DFT results

formula; symmetry; case; theory; Debye temperature from elastic wave velocities [K]; measured
cristobalite-type BAsO₄; -; under an applied pressure of 9 GPa; PBEsol; 503.0; -
rock-salt CsCl; Fm-3m; -; PET-OMAD-S (machine-learned potential); 133.8; CsCl (CsCl structure, Pm-3m): Debye temperature 174 K (calorimetric, near 0 K, low-temperature specific heat)
CaMg₂Bi₂; P3̄m1; -; PBEsol; 219.2; -
AlN; -; -; LDA; 929.7; Debye temperature 950 K
AlB₂As₃; I4̄m2; -; PBE; 525.9; -
Hf2CN; P4/mmm; -; PBEsol; 566.4; -
ScPb₃S₄; Pm3̄m; -; PET-OMAD-S (machine-learned potential); 221.1; -
ZrNi₂Si₂; Fmmm; -; PET-OMAD-S (machine-learned potential); 449.6; -
KAg₃Cl₄; Pm3̄m; -; PET-OMAD-S (machine-learned potential); 178.7; -
hcp Tc; P63/mmc; -; PBEsol; 505.1; Debye temperature 411 K (A3)
α-MoB₂; P6/mmm; -; PBEsol; 780.7; MoB2 (phase not stated): Debye temperature 534 K (calorimetric, low temperature, acoustic modes only convention, low-temperature heat capacity)
NbAs; P-6m2; -; PBEsol; 465.1; NbAs (Weyl semimetal phase, I41md): Debye temperature 450 K (single crystal, calorimetric, thermal relaxation calorimetry)
ordered Ta₀.₅Nb₀.₅C; P4/mmm; -; r2SCAN; 684.1; -
Sn2Si; I41/amd; -; PET-OMAD-S (machine-learned potential); 229.7; -
NaGe₂; P3̄m1; -; PBEsol; 240.3; -
2H-Si; -; -; PBEsol; 620.5; Si (Fd-3m): Debye temperature 640 K (bulk value)
AgCuAl; P3m1; -; LDA; 317.4; -
IrCu; P4/mmm; -; LDA; 313.7; -
AlZrC2; R-3m; -; PBEsol; 598.5; -
InGaAlP₃; Imm2; -; GFN1-xTB (tight binding); 353.3; -
LaCu₂; P6/mmm; -; r2SCAN; 188.8; -
YHg₂; P6/mmm; -; PBEsol; 202.7; -
NiCuAl; P3m1; -; PBEsol; 425.4; -
Pd; -; -; PBEsol; 288.2; Debye temperature 274 K (compiled low-temperature limit)
monoclinic HfO₂; -; -; PBEsol; 471.1; Debye temperature 484 K (polycrystal, from elastic constants, from sonic-resonance elastic moduli)
Sr₂AsBr; R3̄m; -; PBEsol; 217.4; -
PbTiO₃; P4mm; under an applied pressure of 8 GPa; PBEsol; 448.6; PbTiO3 (P4mm) at ambient pressure: Debye temperature 337 K (polycrystal, calorimetric, specific heat)
MoSiC₂; R3m; -; PBEsol; 632.5; -
CsCl-type CaPd; Pm-3m; -; r2SCAN; 235.0; -
Co₂ZrSi₂; Fmmm; -; PET-OMAD-S (machine-learned potential); 558.8; -
TaMoC₂; P3̄m1; -; PBEsol; 627.1; -
InBP₂; R3m; -; PBE; 398.7; -